Calculated properties

formula  space group  case  experiment  method  remark  result
monoclinic GeSi$_{9}$  Cm, no. 8  under uniaxial strain of +2% in the [010] direction  -  Tersoff (force field)  -  strain energy per atom 3.577 meV/atom; σ (uniaxial, tension positive) 2.825 GPa
BaVSe3  P63/mmc  spins alternating (0001) planes  -  optB88-vdW  -  density of states within about 0.2 eV of the Fermi energy 0.954 states/eV per atom; maximum local spin moment 0.773 Bohr magnetons
Sn2ZrPtS4Se4  -  sheet, +1.5% uniaxial strain in its plane, at right angles to a shortest lattice vector  -  PET-MAD-S 1.6 (machine-learned potential)  -  strain energy per atom 1.802 meV/atom; uniaxial stress (tension positive) 0.956 N/m
PtCu3  Pm-3m  -  -  revPBE  -  volume per atom 13.2 Å^3/atom
orthorhombic Mo$_{3}$S$_{8}$W  Imm2, no. 44  +1.5% (010) biaxial strain  -  DFT (LDA)  doubtful  electron band mass 0.60 m_0
trigonal AlGa$_{5}$P$_{6}$  P3m1, no. 156  -0.5% (0001) biaxial strain  -  PET-OMat-S (machine-learned potential)  -  volume per atom 20.7 Å^3/atom
stishovite (O$_{2}$Si)  P4$_{2}$/mnm, no. 136  -  formation enthalpy -874.4 kJ/mol (stishovite, 298 K)  MACE-MPA-0+D3(BJ) (machine-learned potential)  -  formation enthalpy -2.90 eV per atom
GaAlP2  Pmn21  -  -  r²SCAN+D4  -  bulk elastic modulus 91 GPa
ZnTe  F-43m  -  volume 28.22 Å³/atom (diffraction)  DFT-PBEsol  -  volume per atom 28.0 Å^3/atom
Na4ZrCO6  C2  -1.5% biaxial strain in the (010) plane  -  DFT-PBE  -  calculated direct gap E$_{g}$,dir 3.646 eV
monoclinic O$_{7}$ScSi$_{2}$Y  C2, no. 5  -  -  DFT-PBEsol  -  unit-cell parameter a 6.689 Å; unit-cell edge length b 8.673 Å; lattice parameter c 4.695 Å; density 3.759 g/cm³; ⟨d$_{NN}$⟩ 1.731 Å; lattice angle β of the conventional cell 101.6 degrees
orthorhombic CrNa$_{2}$O$_{2}$  Immm, no. 71  -  -  optB88-vdW  -  calculated band gap 0.00 eV
Ba3TaTi2O9  P4/mmm  +2% uniaxial strain along [110]  -  DFT-PBE  doubtful  magnetization M 0.04 μB per atom
hexagonal CoGeW  P$\bar{6}$2m, no. 189  ferromagnetic (0001) planes stacked antiferromagnetically  -  DFT-PBE  -  magnetization M 0.00 μB per atom
monoclinic CdO$_{3}$Zn$_{2}$  Cm, no. 8  +3% [100] uniaxial strain, lateral dimensions fixed  -  HSE06@PBE  -  calculated band gap 1.70 eV
tetragonal Ir$_{2}$Pd  I4/mmm, no. 139  -  -  DFT (LDA)  -  lowest optical phonon frequency at Γ (imaginary shown as negative) 134.6 1/cm
PbGe3S4  Pm  on the lattice of PbGe3Se4  -  DFT-r2SCAN  -  harmonic average of the effective mass of holes over crystal directions 1.744 m_0
trigonal C$_{6}$Si$_{5}$Sn  P3m1, no. 156  -  -  DFT-PBEsol  -  harmonic average of the effective mass of holes over crystal directions 0.606 m_0
trigonal AsGa$_{3}$NP  P3m1, no. 156  +2.4% (11$\bar{2}$0) biaxial strain  -  DFT-PBE  -  volume per atom 19.2 Å^3/atom
tetragonal Al$_{3}$Co  P4/mmm, no. 123  -  -  EAM (force field)  without LO-TO splitting  maximum zone-center phonon frequency (no LO-TO splitting) 291 1/cm
rock salt InN  Fm$\bar{3}$m, no. 225  -  InN (P63mc): volume 15.39 Å³/atom (diffraction)  DFT-r2SCAN  -  volume per atom 12.6 Å^3/atom
Sn2V2Te5  P-3m1  -  -  DFT (LDA)  doubtful: it includes the strain energy of another functional's geometry  formation enthalpy -0.08 eV per atom
tetragonal Ba$_{2}$O$_{6}$SnTa  P4/mmm, no. 123  +3.6% (001) biaxial strain  -  WC  -  density of states within about 0.2 eV of the Fermi energy 0.099 states/eV per atom
tetrataenite (FeNi)  -  -1.5% (001) biaxial strain  unstrained Fe0.5Ni0.5 (alloy, Fm-3m): ordered moment 2.6 μB (for Fe, neutron diffraction and magnetometry)  DFT-PBEsol  -  density of states within about 0.2 eV of the Fermi energy 0.639 states/eV per atom; average Fermi velocity 4.462 10⁵ m/s; spin polarisation in the vicinity of the Fermi level -23.60 %; maximum local spin moment 2.451 Bohr magnetons; strain energy per atom 4.374 meV/atom; mean in-plane stress σ$_{∥}$ (positive = tensile) -4.580 GPa
hexagonal AsIn  P6$_{3}$/mmc, no. 194  -  AsIn (F-43m): volume 27.79 Å³/atom (diffraction)  revPBE  -  volume per atom 25.1 Å^3/atom
wurtzite BP  P63mc  -  BP (F-43m): Debye temperature 985 K  GFN1-xTB (tight binding)  -  longitudinal sound speed in the polycrystalline material 10.92 km/s; aggregate shear-wave velocity V$_{S}$ 6.880 km/s; Debye temperature from elastic constants 985.2 K
tetragonal Cl$_{3}$Cs$_{2}$Rb  I4/mmm, no. 139  -  -  DFT-PBE  -  formation enthalpy -2.00 eV per atom
orthorhombic Ge$_{4}$SSe$_{2}$Te  Pmmm, no. 47  -  -  DFT (LDA)  -  calculated band gap 0.00 eV
orthorhombic GeNiTiV  Pmn2$_{1}$, no. 31  -  -  optB88-vdW  -  formation enthalpy -0.29 eV per atom
orthorhombic Al$_{4}$CuRh  Cmmm, no. 65  -  -  revPBE  -  calculated band gap 0.00 eV
In3GaP4  R3m  -  -  DFT-PBEsol  -  volume per atom 24.1 Å^3/atom
triclinic As$_{2}$CsF$_{12}$Tl  P$\bar{1}$, no. 2  -1.2% (001) biaxial strain  -  DFT-PBEsol  -  strain energy per atom 0.327 meV/atom; mean in-plane stress σ$_{∥}$ (positive = tensile) -0.268 GPa